How well do first-principles methods describe Y2CBr2 (R-3m)?

Lattice constant a: calculated: r2SCAN+D3(BJ) 3.749 Å; HSE06+D3 3.74 Å | lab: 3.755 Å (3-layer polytype)
Lattice constant c: calculated: HSE06+D3 29.62 Å; r2SCAN+D3(BJ) 29.14 Å | lab: 29.125 Å (3-layer polytype)